SrNb$_2$Se$_6$ [P-31m]
functional: hybrid DFT (HSE06)
volume per atom: 28.4 A^3/atom

cubic strontium titanium trioxide
functional: optB88-vdW
volume per atom: 12.2 A^3/atom
observed: volume = 11.91 Å³/atom (diffraction)

In$_3$ScO$_6$ [R-3]
functional: DFT-PBEsol
volume per atom: 12.9 A^3/atom

Sc$_4$Ni$_3$In [R-3m]
functional: PET-OMat-S (machine-learned potential)
volume per atom: 17.5 A^3/atom

PtPdRu$_6$Si$_4$ [Pm]
functional: DFT-PBEsol
volume per atom: 13.1 A^3/atom

Ca$_3$Nb$_2$TiO$_9$ [P-3m1]
functional: HISS
volume per atom: 12.1 A^3/atom

C$_{10}$H$_{12}$P$_2$O$_4$ [P-1]
functional: r2SCAN+D3(BJ)
volume per atom: 10.5 A^3/atom

GdZn$_2$SiGe [P4/mmm]
functional: DFT-PBEsol
volume per atom: 17.7 A^3/atom